Task: estimate the r2SCAN+rVV10 result for the (10-10) WZ indium monophosphide surface.
Answer: E_vac − E_VBM 5.3 eV
As measured, InP (F-43m) has an ionisation energy of 5.75 eV.

Task: estimate the r2SCAN result for Mg3P2 (Ia-3).
Answer: V/N 22 Å^3/atom
In the lab, it shows a volume of 21.65 Å³/atom (diffraction).